DFT results

Q: What does PBEsol+U give for InNi4Gd [F-43m]?
A: The DOS near EF (about ±0.2 eV) is 0.685 states/eV per atom, the spin polarization around the Fermi energy is 8.33 % and the maximum spin magnetic moment on a single atom is 7.044 μ_B.

Task: estimate the DFT (r2SCAN) result for ScAuGa [P-62m].
Answer: cell volume per atom 18.2 Å³/atom

Q: What does PET-OMAD-S (machine-learned potential) give for Al2Se3 (dialuminum triselenide) [I41md]?
A: The cell volume per atom is 27.3 Å³/atom.
As measured, Al2Se3 (Cc) has a volume of 24.63 Å³/atom (diffraction).

Q: What does vdW-DF-cx give for Ni4AgPdSn8 [C2/m] (-2% biaxial strain in the (001) plane)?
A: The DOS near EF (about ±0.4 eV) is 0.357 states/eV per atom.

Task: estimate the HSE06+D3 result for CO2 (carbon dioxide) [R-3m] (at 1.5 GPa).
Answer: threshold energy for strong absorption (10 per micrometer) 9.878 eV, reflectance at 589 nm 3.941 %, 589 nm refractive index 1.495, extinction coefficient at 589 nm 0.000, 193 nm refractive index 1.622 and extinction coefficient at 193 nm 0.000
Experiment gives CO2 (cubic) at ambient pressure a refractive index of 1.4 (at 589 nm, solid CO2).

Q: What does LDA (VWN) give for TiCo [Pm-3m] (-2% biaxial strain in the (110) plane)?
A: The total magnetic moment per atom is 0.00 Bohr magnetons per atom.

Q: What does DFT (r2SCAN) give for Ga4NAs2P [R3m] (at 2.5 GPa)?
A: The DOS near EF (about ±0.2 eV) is 0.052 states/eV per atom.

Task: estimate the GFN1-xTB (tight binding) result for Pb4SnSe5 [R-3m] (-2.4% [1-100] uniaxial strain).
Answer: cell volume per atom 25.1 Å³/atom

Task: estimate the DFT (PBEsol) result for Ag2YbLiSb2 [P-3m1] ((0001)-plane biaxial strain: -3%).
Answer: E_strain 14.77 meV/atom and mean in-plane stress (negative in compression) -3.761 GPa

Q: What does DFT (r2SCAN) give for delafossite CuLaO2 [R-3m] ((10-10)-plane biaxial strain: +0.8%)?
A: The cell volume per atom is 18.2 Å³/atom.
Experiment gives unstrained CuLaO2 (R-3m) a volume of 18.10 Å³/atom (diffraction).

Task: estimate the SG4 result for CsCaBi [P4/nmm] (at 3 GPa).
Answer: bulk modulus B 29 GPa

Q: What does DFT (r2SCAN) give for Cd3GeS3Te [Amm2] ((001)-plane biaxial strain: -1.5%)?
A: The calculated bandgap energy is 1.11 eV.

Task: estimate the DFT (PBEsol) result for GeSiCSn [Pmm2].
Answer: cell volume per atom 18.2 Å³/atom

Task: estimate the hybrid DFT (HSE06) result for TiBi2ScO6 [R3].
Answer: ΔEf -2.17 eV/atom

Task: estimate the MS2 result for Ti2MoNbO8 [C222] ((001)-plane biaxial strain: -4.5%).
Answer: spin polarization around the Fermi energy 69.13 % and maximum spin magnetic moment on a single atom 2.090 μ_B

Q: What does r2SCAN+D3(BJ)-ATM+SOC give for Ru4ZrLu3 [C2/m]?
A: The calculated bandgap energy is 0.00 eV.